Computed values

crystal  space group  system  functional  remark  result  measured
RbVCl6  C2/c  (31-5) surface  r²SCAN+rVV10  -  surface energy 0.2 J/m²  -
Ba(IO3)2  Fdd2  -  r²SCAN+rVV10  -  volume 19 Å³ per atom  -
alpha-ThSi2  -  spin-orbit: if heavy  Eliashberg theory (on r²SCAN's linear response, with PBEsol's spin-orbit correction)  -  superconducting temperature by isotropic Eliashberg theory 4.4 K; superconducting temperature by anisotropic Eliashberg theory in r2SCAN, with any correction for spin-orbit coupling 4.5 K; electron-phonon coupling λ 0.68; logarithmic mean energy of the phonons that couple in r2SCAN, with any correction for spin-orbit coupling 17.6 meV; Sommerfeld coefficient γ in r2SCAN, with any correction for spin-orbit coupling 7.44 mJ/(mol K²); London penetration depth without defects in r2SCAN, with any correction for spin-orbit coupling 44 nm  superconducting temperature = 3.2 K
Mg4VO5  R-3m  temperature: 300  Boltzmann equation in r²SCAN+U  without scattering by spins  mean lattice thermal conductivity in r2SCAN+U at 300 K 26.9 W/(m K); lattice thermal conductivity in its worst direction at 300 K by the Boltzmann equation in r2SCAN+U 17.84 W/(m K); ratio of the best direction's lattice thermal conductivity to the worst's at 300 K by the Boltzmann equation in r2SCAN+U 1.76  -
Bi2O2ICl  P4/nmm  (001) surface  r²SCAN+rVV10  -  ionization potential 6.5 eV  -
Y3C4I2  C2/m  -  r²SCAN+D4  -  bulk modulus 33 GPa  -
LiPdGa2  Fm-3m  -  DFT-r2SCAN  -  net magnetic moment 0.0 μB per atom  -
LuBiCl6  C2  -  DFT-PBEsol  -  calculated band gap 4.1 eV  -
CdSc2O4  Pnma  -  DD-r²SCANH with spin-orbit coupling  -  excess of the least direct gap over the band gap by DD-r2SCANH 0.00 eV  -
NaBe2AlO4  R-3m  -  DFT-HSE06  -  calculated least direct gap 7.52 eV  -
SrTi2SnO6  Amm2  -  DFT-r2SCAN  -  density 4.95 g/cm³; energy above competing phases 34 meV/atom; cohesive energy 6.12 eV/atom  -
Cs2HgPdF6  Fm-3m  -  DFT-r2SCAN  -  mean linear thermal expansion at 300 K in the full quasi-harmonic approximation by r2SCAN 16.0 10⁻⁶/K; share of the positive part of the expansion at 300 K that modes with a negative Grüneisen parameter cancel, by r2SCAN 0.00 %; thermal pressure coefficient with every mode excited by r2SCAN 2.98 MPa/K  -
ZrTc4Ge3  Im-3m  -  DFT-r2SCAN  -  logarithmic mean energy of the phonons that couple in r2SCAN 16.2 meV; London penetration depth without defects 45 nm; coherence length without defects in r2SCAN 506 nm; spread of the superconducting gap over the Fermi surface in r2SCAN 60 %; product of λ and the phonons' mean square energy in r2SCAN 150 meV²  -
ThZrSe6  Pm  carriers: electrons  HSE06 with spin-orbit coupling where it matters, at 300 K  -  density-of-states mass of the electrons in HSE06 0.92 mₑ  -
irarsite (IrAsS)  P213  -  r²SCAN+rVV10  -  bulk modulus 188 GPa  -
ScZr3CN3  Pm-3m  spin-orbit: if heavy  phonons alone in r²SCAN, at 300 K  -  phonon-limited resistivity at 300 K 12.96 μΩ cm; mean free path of electrons at 300 K in r2SCAN, with any correction for spin-orbit coupling 9.4 nm  -
Sc3ZrN4  Cmmm  -  DFT-r2SCAN  -  volume 12 Å³ per atom  -
Li2GeS3  Cmc21  -  DFT-r2SCAN  -  formation energy -1.0 eV per atom  -
ThCr2Si2-type LaNi2As2  -  -  DFT-r2SCAN  -  redness a* less yellowness b* 10  -
La2CuGe3  P-6m2  -  r²SCAN with the coupling to phonons  -  Sommerfeld coefficient γ in r2SCAN, with any correction for spin-orbit coupling 9.97 mJ/(mol K²)  -
Ga3Al5O12  R3  temperature: 300, mass of: Ga, mass: 27.0  Boltzmann equation in r²SCAN, with Ga's mass set to 27  -  mean lattice thermal conductivity at 300 K by the Boltzmann equation in r2SCAN, with one element's mass changed 21.31 W/(m K); lattice thermal conductivity in its best direction at 300 K by the Boltzmann equation in r2SCAN, with one element's mass changed 23.42 W/(m K); lattice thermal conductivity in its worst direction at 300 K by the Boltzmann equation in r2SCAN, with one element's mass changed 20.26 W/(m K); ratio of the best direction's lattice thermal conductivity to the worst's at 300 K by the Boltzmann equation in r2SCAN, with one element's mass changed 1.16; mean lattice thermal conductivity with one isotope of each element at 300 K by the Boltzmann equation in r2SCAN, with one element's mass changed 21.37 W/(m K); mean width of the phonons, as a share of their frequency, at 300 K by the Boltzmann equation in r2SCAN, with one element's mass changed 1.00 %  -
CdZnI4  I-4  -  r²SCANh  -  volume 42 Å³ per atom  -
HgCd3S4  P-43m  (211) surface  r²SCAN+rVV10  -  surface energy 0.6 J/m²  -
InCr(BO3)2  R-3  -  Boltzmann equation in r²SCAN+U  -  share of the lattice thermal conductivity that is tunnelling between modes at 300 K by the Boltzmann equation in r2SCAN+U 1.15 %; mean width of the phonons, as a share of their frequency, at 300 K by the Boltzmann equation in r2SCAN+U 0.72 %  -